Calculated properties

compound & space group & system & functional & remark & result & experiment \\
\hline
C₁₇H₂₂O₅S & P1 & at 6 gigapascals & rVV10 & - & cell parameter a 6.804 angstrom; length of lattice vector b 7.488 angstrom; c lattice constant 8.043 angstrom; crystal density 1.728 g/cm³; average nearest-neighbor distance 1.156 angstrom; d_min(S–first shell) 1.824 angstrom & C17H22O5S (P1): a = 7.61, b = 8.278, c = 8.347 Å (single crystal, 100 K, single-crystal X-ray diffraction, on the paper's own axes) \\
D03 Fe₃Ge & - & uniaxial strain ε = +1% along [111] & PBEsol & - & cell parameter a 5.644 angstrom; crystal density 8.873 g/cm³; average nearest-neighbor distance 2.437 angstrom; d_min(Ge–first shell) 2.437 angstrom; longest Ge bond length in the first coordination shell 2.464 angstrom; mean lateral strain ε_lat -0.235 % & Fe3Ge (Fm-3m): a = 5.77 Å (nanostructure, HAADF-STEM) \\
C₈H₈OS₂ & P-1 & (001) in-plane biaxial strain of +1.5% & rVV10 & doubtful & CBM effective mass 4.35 m_e & - \\
NiTaNb2W4 & C2/m & - & PET-OMat-S (machine-learned potential) & - & bulk modulus B 232 GPa & - \\
LaMnGe & Pmmn & ↑↓↑↓ spin order & HSE06 & - & calculated band gap Eg 0.00 eV & - \\
CaCrRh₂ & P4/mmm & at 6 gigapascals & HSE06 & - & calculated band gap Eg 0.00 eV & - \\
Mn₂InGe & P4/mmm & - & PBEsol & - & mean atomic volume 14.2 Å³ per atom & - \\
Cu₄In₄Se₇S & Imm2 & uniaxial strain ε = -1.2% along [010] & r2SCAN & - & energy difference ΔE with respect to the unstrained lattice 0.844 meV per atom; uniaxial stress (tension positive) -0.869 GPa & - \\
VTi₅C₆ & C2/m & (100) plane strained biaxially by +1.5%, remaining dimensions unchanged & MACE-MPA-0 (machine-learned potential) & - & energy difference ΔE with respect to the unstrained lattice 9.273 meV per atom; half-trace of the in-plane stress tensor (compression negative) 9.623 GPa & - \\
Na₄Ga₃Ge & Pmm2 & - & PBEsol & - & density of states within about 0.2 eV of the Fermi energy 0.527 states/eV per atom & - \\
Ti5WZn2 & I4/mmm & - & MS-B86bl & - & ΔEf -0.10 eV/atom & - \\
ScYAsSb & R3m & - & optB88-vdW & - & density of states within about 0.2 eV of the Fermi energy 0.164 states/eV per atom; mean magnitude of the group velocity on the Fermi surface 6.564 10⁵ m/s & - \\
CdBr₃ & C2 & - & PBEsol & - & bulk modulus B 4 GPa & - \\
CrVZrN₃ & P3m1 & - & OFR2 & doubtful & density of states within about 0.2 eV of the Fermi energy 0.567 states/eV per atom; spin polarization near the Fermi level -33.18 %; largest atomic spin magnetic moment 2.431 μ_B & - \\
La₄SiSbS₂ & Imma & - & PBEsol & - & density of states within about 0.4 eV of the Fermi energy 0.402 states/eV per atom & - \\
Mg₂PbBe₂Te₅ & R3m & - & PBEsol & - & CBM effective mass 0.76 m_e & - \\
Au₂Sn₃Pb & P4₂/mcm & - & r2SCAN & - & ΔEf -0.03 eV/atom & - \\
TaW₃S₅Te₃ & P3m1 & (0001) plane strained biaxially by -2.25%, remaining dimensions unchanged & r2SCAN+D3(BJ) & - & average nearest-neighbor distance 2.490 angstrom; d_min(Ta–first shell) 2.448 angstrom; longest Ta bond length in the first coordination shell 2.455 angstrom & - \\
Nb2MnIr2NiAl2 & P-4m2 & - & HSE06 & - & ΔEf -0.53 eV/atom & - \\
β-lead(II) oxide & - & - & r2SCAN+rVV10 & - & calculated band gap Eg 2.40 eV & band gap = 2.7 eV (orthorhombic, indirect) \\
InCoGaF6 & C2 & - & HISS & - & largest atomic spin magnetic moment 2.751 μ_B & - \\
Sc₃Au₄ & I4/mmm & - & r2SCAN & doubtful: two programs disagree under PBEsol & c lattice constant 21.18 angstrom & - \\
C9H8INO2S & P-1 & - & HSE06+D3(BJ) & - & mean atomic volume 12.1 Å³ per atom & volume = 12.69 Å³/atom (298 K, diffraction) \\
Ag4Ga & I-42m & - & PBEsol & - & mean atomic volume 18.0 Å³ per atom & - \\
Nb₂NiAl₃ & P6₃/mmc & - & r2SCAN & - & density of states within about 0.4 eV of the Fermi energy 0.459 states/eV per atom & - \\
RuNi₂Pt₂Pd & P4/mmm & (001) in-plane biaxial strain of +1% & PBEsol & - & net spin moment 0.23 μ_B/atom & - \\
SrHfSe₃ (strontium hafnium selenide) & I4/mcm & - & PBEsol & - & ΔEf -1.54 eV/atom & - \\
WNi7 & Fm-3m & - & PBEsol & - & ΔEf 0.00 eV/atom & - \\
TiS₂ (titanium disulfide) & Pa-3 & - & LDA (VWN) & doubtful: it includes the strain energy of another functional's geometry & total energy relative to the octahedrally coordinated 1T polytype 287.9 meV per atom & - \\
Al₄BAs₄Sb & R3m & - & PBEsol & - & ΔEf -0.10 eV/atom & - \\
C₂₀H₁₀Br₈O₄ & P-1 & - & HSE06+D3(BJ) & - & calculated smallest direct gap 3.059 eV; directionally averaged hole effective mass (harmonic mean) 1.980 m_e & - \\
Mg₂Cu & P4/mmm & - & LDA & - & mean atomic volume 18.7 Å³ per atom & Mg2Cu (Fddd): volume = 18.22 Å³/atom (diffraction) \\